Calculated properties

V2ZrPd4Ge2Si2 [Immm] was studied in TM (remark: doubtful: it includes the strain energy of another functional's geometry), where its formation energy per atom equals -0.62 eV atom⁻¹.

Within r²SCAN, InGa2Al3N6 [P3m1] is found to have a formation energy per atom of -1.03 eV atom⁻¹.

VRe [P2_1/m] was studied in LDA (remark: doubtful: it includes the strain energy of another functional's geometry), where its formation energy per atom equals -0.25 eV atom⁻¹.

Within rVV10, C16H14IN3O2 [P1] (remark: doubtful: the cell isn't fully relaxed) is found to have a formation energy per atom of -0.12 eV atom⁻¹.

Within r²SCAN, W3TiC2Ge2 [P3m1] is found to have a formation energy per atom of -0.16 eV atom⁻¹.

VFe6Ir [P4/mmm] was studied in WC (remark: doubtful: it includes the strain energy of another functional's geometry), where its formation energy per atom equals -0.06 eV atom⁻¹.

Within PET-MAD-S 1.6 (machine-learned potential), AgAl [Pm-3m] is found to have a formation energy per atom of 0.05 eV atom⁻¹.

SnAsS3 [C2/m] was studied in TPSS (remark: doubtful: it includes the strain energy of another functional's geometry), where its formation energy per atom equals -0.19 eV atom⁻¹.

ErSc2Ga4 [I4/mmm] was studied in PBEsol (remark: doubtful), where its formation energy per atom equals -0.63 eV atom⁻¹.

Within r²SCAN, Mg2Sc6N [Fm-3m] is found to have a formation energy per atom of -0.50 eV atom⁻¹.

Pt3Ag5 [Cmmm] was studied in r²SCAN, where its formation energy per atom equals 0.00 eV atom⁻¹.

Within RPA@r²SCAN, Au2TaSe [R-3m] (remark: doubtful: it includes the strain energy of another functional's geometry) is found to have a formation energy per atom of 0.33 eV atom⁻¹.

Within r²SCAN, Gd3O [P6_322] is found to have a formation energy per atom of -1.51 eV atom⁻¹.

Zr2NiPt [Pmc2_1] was studied in mBEEF (remark: doubtful: it includes the strain energy of another functional's geometry), where its formation energy per atom equals -0.88 eV atom⁻¹.

Within OFR2, NaCl-type mercury selenide (started as rocksalt) is found to have a formation energy per atom of -0.13 eV atom⁻¹. In experiments on HgSe (F-43m), the formation enthalpy is -46 kJ/mol (298 K, thermochemical tables).

Within r²SCAN, KScNb2O6 [I-42m] is found to have a formation energy per atom of -2.81 eV atom⁻¹.

WMo2S2Se4 [Cm] was studied in LDA (remark: doubtful: it includes the strain energy of another functional's geometry), where its formation energy per atom equals -0.81 eV atom⁻¹.

CrRhAu [P4/nmm] was studied in PBEsol (remark: not the ground state; doubtful), where its formation energy per atom equals 0.08 eV atom⁻¹.

Within PET-OMAD-S (machine-learned potential), LuGa2Al4P7 [Imm2] is found to have a formation energy per atom of -0.54 eV atom⁻¹.

Hf2Ti2C3 [C2/m] was studied in WC (remark: doubtful: it includes the strain energy of another functional's geometry), where its formation energy per atom equals -0.95 eV atom⁻¹.

BaMoSbO6 [P-31c] was studied in r²SCAN, where its formation energy per atom equals -2.26 eV atom⁻¹.

Zn2BeCd3Se6 [P3m1] was studied in PBEsol, where its formation energy per atom equals -0.57 eV atom⁻¹.

ScAuS2 [R-3m] was studied in SCAN+rVV10 (remark: doubtful: it includes the strain energy of another functional's geometry), where its formation energy per atom equals -1.11 eV atom⁻¹.

Mg2Pb3S3Se2 [R-3m] was studied in r²SCAN, where its formation energy per atom equals -0.98 eV atom⁻¹.